- CaGa2 (10-10) surface in P6_3/mmc, #194, film 11.5 angstroms in thickness: PET-OMat-S (machine-learned potential) (remark: doubtful: the cells may differ in a second way, such as a distortion that only some of them made, so their differences needn't come from the stated change) E_surf 0.98 J m⁻²
- InGaTe2 in P-6m2, #187, Cl substituting for Te (next to 3 Ga), on 1 of 16 sublattice sites: PBE+D3(BJ) ΔE_sub 0.04 eV
- GaAl5 (100) surface in C2/m, #12, film 18.1 angstroms in thickness: DFT (PBEsol) E_vac − EF 4.28 eV
- TaNbSb2 (010) surface in Imm2, #44, film 9.3 angstroms in thickness: HSEsol E_vac − EF 4.94 eV
- wolframite-type ScTaO4 in P2/c, (001) surface, 5.1 Å film: DFT (PBEsol) E_vac − E_CBM 3.95 eV
- chalcopyrite CuAlTe2, Si substituting for Al, on 1 of 8 sublattice sites: AM05 (remark: doubtful: it includes the strain energy of another functional's geometry) ΔE_sub 1.77 eV
- Ti3GaAl2 (001) surface in P2/m, #10, film 13.9 angstroms in thickness: DFT (PBE) E_surf 1.72 J m⁻²
- layered LiCoO2 (11-20) surface, film 5.7 angstroms in thickness: DFT (LDA) E_vac − EF 4.25 eV [experiment: LiCoO2 (R-3m): work function 4.36 eV (p-type)]
- MoAl2 in Cmmm: DFT (LDA) DOS within ~0.4 eV of EF 0.657 states/eV per atom
- HgSbTe2 (11-20) surface in P-6m2, #187, film 10.3 angstroms in thickness: DFT (PBE) mean distance to the closest neighbouring atom 2.884 Å, film thickness (nucleus to nucleus) 6.541 Å, shortest interatomic distance 2.778 Å
- Ta3Ge4Si2 (001) surface in C2, #5, film 13.4 angstroms in thickness: DFT (PBEsol) mean distance to the closest neighbouring atom 2.594 Å, film thickness (nucleus to nucleus) 11.71 Å, shortest interatomic distance 2.549 Å
- Ta2O5 (010) surface in Pmmn, #59, film 13.1 angstroms in thickness: DFT (PBEsol) E_vac − E_CBM 4.87 eV [experiment: Ta2O5 (phase not stated): electron affinity 3.3 eV]
- TiGeSi2C2Sn2 in P3m1: DFT (PBEsol) DOS within ~0.4 eV of EF 0.447 states/eV per atom, spin polarization near the Fermi level 30.51 %, largest single-site spin moment (m_max) 1.282 μ_B
- Sn4S4SeTe3 in R3m, #160, neutral Sn-on-Te antisite, 24-site supercell, all Δμ = 0 relative to the elemental phases: PET-MAD-S 1.6 (machine-learned potential) energy of formation 0.68 eV
- In6Al in C2/m, #12, neutral native In interstitial, cell size N_atoms = 35: DFT (PBE) maximum host-atom displacement Δr_max 0.607 Å
- YSc2In2N5 (100) surface in C2/m, #12, film 14.0 angstroms in thickness: DFT (PBEsol) E_vac − EF 5.05 eV
- HfPtS4, free-standing 2D crystal: DFT (r2SCAN) ionization potential (IP) 6.26 eV
- AuGaGeTe4 in I-4: MACE-MPA-0 (machine-learned potential) V/N 31.9 A^3/atom
- CdZrN2 in R-3m, #166, S substituting for N, on 1 of 14 sublattice sites: DFT (PBEsol) cell parameter a 3.332 Å, c 16.49 Å, average distance from the dopant site to its 6 nearest neighbors 2.594 Å, volume change per atom 4.144 %
- MgTe3 (100) surface in P-42_1m, #113, film 7.8 angstroms in thickness: RPBE (remark: doubtful: the cells may differ in a second way, such as a distortion that only some of them made, so their differences needn't come from the stated change) ionization potential (IP) 4.93 eV
- Th2Ga in I4/mcm, #140: DFT (r2SCAN) cell parameter a 7.539 Å, c 5.852 Å [experiment: a = 7.481, c = 5.95 Å (diffraction)]
- GaAl3PSb2As in Pm, #6: GW (G0W0 from PBE) calculated band gap Eg 0.91 eV
- TaTi3Se8 in P-3m1, #164: GFN1-xTB (tight binding) (remark: doubtful: it relaxed to a cell whose proportions differ from the given one's by over 8%) DOS within ~0.4 eV of EF 0.874 states/eV per atom
- AgPt in P4/mmm: SevenNet-l3i5 (machine-learned potential) V/N 16.8 A^3/atom